DFT results

1T-tantalum(IV) sulfide | vdW-DF3-opt2 | density of states within about 0.4 eV of the Fermi level 0.461 states/eV per atom
La6As2SbBi3 (space group C2/m) | DFT (r2SCAN) | density of states within about 0.4 eV of the Fermi level 0.138 states/eV per atom
D019 Fe3Ga (space group P63/mmc) | DFT (r2SCAN) | density of states within about 0.4 eV of the Fermi level 0.610 states/eV per atom | spin polarisation near the Fermi level -43.60 % | largest spin moment on one atom 2.627 μB; vs observed: Fe3Ga (Fm-3m): ordered moment 1.7 μB (for Fe)
Sn6CuAg5 (space group R-3) | HSEsol | density of states within about 0.4 eV of the Fermi level 0.315 states/eV per atom
Se7 Ta2 Te1 W2 (space group Pm) | MS0 | density of states within about 0.4 eV of the Fermi level 0.456 states/eV per atom
Nb4WGe3 (space group I4/mcm) | r²SCAN+SOC | density of states within about 0.4 eV of the Fermi level 0.522 states/eV per atom
La2 Mg6 Si3 (space group P31m) | vdW-DF2 | density of states within about 0.4 eV of the Fermi level 0.223 states/eV per atom
Sc3NiAu2 (space group P4/mmm) | vdW-DF-cx | density of states within about 0.4 eV of the Fermi level 0.804 states/eV per atom
Au1 Bi1 Mg2 Pd4 (space group R-3m), neutral point defect Vac_Au, 32 atoms/cell | DFT (r2SCAN) | density of states within about 0.4 eV of the Fermi level 0.383 states/eV per atom
La2InGa (space group P4/mmm) | DFT (PBEsol) | density of states within about 0.4 eV of the Fermi level 0.711 states/eV per atom
W2TiSi2C5 (space group P3m1) | BLYP | density of states within about 0.4 eV of the Fermi level 0.446 states/eV per atom
TaW4Mo (space group P-3m1) | DFT (r2SCAN) | density of states within about 0.4 eV of the Fermi level 0.403 states/eV per atom
HfSi2 (hafnium disilicide) (space group C2/c), point defect Ca_Hf, substituted fraction x = 1/10 | MS-PBEl | density of states within about 0.4 eV of the Fermi level 0.193 states/eV per atom
N1 O1 Zr6 (space group P-31c) | mBEEF | density of states within about 0.4 eV of the Fermi level 0.639 states/eV per atom
AlB2-type scandium diboride (space group P6/mmm), point defect Lu_Sc, substituted fraction x = 1/18 | DFT (r2SCAN) | density of states within about 0.4 eV of the Fermi level 0.275 states/eV per atom
C2 Hf3 N2 Ti1 (space group P4/mmm), neutral point defect Ti_Hf (next to 2 C and 4 N), 32 atoms/cell | DFT (r2SCAN) | density of states within about 0.4 eV of the Fermi level 0.283 states/eV per atom
Ca1 Cu2 O3 (space group Pmmn), point defect Rh_Cu, dopant: Rh, 12.5% | HSEsol+SOC | density of states within about 0.4 eV of the Fermi level 0.215 states/eV per atom
Mo14 Nb1 W1 (space group P4/mmm) | HSE03 | density of states within about 0.4 eV of the Fermi level 0.457 states/eV per atom
Mg1 N1 Ni1 Rh2 (space group P4/mmm), point defect Mn_Ni, substituted fraction x = 1/6 | vdW-DF2 | density of states within about 0.4 eV of the Fermi level 0.707 states/eV per atom | spin polarisation near the Fermi level 1.67 % | net spin moment of the cell 2.145 μB | largest spin moment on one atom 2.325 μB
ZrTiSe4 (space group P2/m), Ge substituting for Se (next to 2 Ti and 1 Zr), 1 in 16 | r²SCAN+D3(BJ) | density of states within about 0.4 eV of the Fermi level 0.334 states/eV per atom
rhombohedral vanadium(III) oxide | DFT (PBEsol) | density of states within about 0.4 eV of the Fermi level 0.513 states/eV per atom | spin polarisation near the Fermi level 22.92 % | largest spin moment on one atom 0.870 μB; vs observed: ordered moment 1.2 μB (for V)
Ga2 Sc1 Y2 (space group P4/mbm), point defect In_Ga, substituted fraction x = 1/12 | r²SCAN+SOC | density of states within about 0.4 eV of the Fermi level 0.878 states/eV per atom
Fe5 Ti4 Zr1 (space group P4/mmm), neutral point defect Ti_Zr, 40 atoms/cell | BEEF-vdW (remark: doubtful) | density of states within about 0.4 eV of the Fermi level 0.579 states/eV per atom
B3 Os2 (space group P63/mmc), point defect Ag_Os, substituted fraction x = 1/16 | BEEF-vdW | density of states within about 0.4 eV of the Fermi level 0.203 states/eV per atom
C4 Hf1 Nb2 Ta1 (space group R3m) | HSEsol | density of states within about 0.4 eV of the Fermi level 0.257 states/eV per atom
Ag1 Au3 Ba2 Ga4 (space group P-4m2), neutral point defect Ga_Au (5-fold site), 30 atoms/cell | hybrid DFT (HSE06) | density of states within about 0.4 eV of the Fermi level 0.438 states/eV per atom
Al7 Cu1 (space group P4/mmm) | SOGGA11 (remark: doubtful) | density of states within about 0.4 eV of the Fermi level 0.349 states/eV per atom
Co4 Ge2 Hf2 Si2 Ta1 (space group Imm2) | DFT (r2SCAN) | density of states within about 0.4 eV of the Fermi level 0.553 states/eV per atom | energy of mixing from Ta3Co4Ge2Si2 and Hf3Co4Ge2Si2 in the Immm structure -14.36 meV/atom
Ge1 Mn1 Y1 (space group Pnma), point defect Mo_Mn, substituted fraction x = 1/8 | DFT-LDA | density of states within about 0.4 eV of the Fermi level 0.858 states/eV per atom | spin polarisation near the Fermi level -6.67 % | net spin moment of the cell 2.148 μB | largest spin moment on one atom 2.769 μB
Pd2Si (palladium silicide) (space group Fm-3m), point defect Al_Si, substituted fraction x = 1/8 | hybrid DFT (HSE06) | density of states within about 0.4 eV of the Fermi level 0.361 states/eV per atom
Ca3PtPd2Ni6 (space group C2/m), Ag substituting for Ni, 1 in 18 | DFT (PBEsol) (remark: doubtful: it relaxed to a cell whose proportions differ from the given one's by over 8%) | density of states within about 0.4 eV of the Fermi level 0.943 states/eV per atom | spin polarisation near the Fermi level -19.03 % | net spin moment of the cell 4.868 μB | largest spin moment on one atom 0.328 μB
Pd6AuSb2 (space group C2/m), neutral Au vacancy, 36-atom cell | BEEF-vdW | density of states within about 0.4 eV of the Fermi level 0.449 states/eV per atom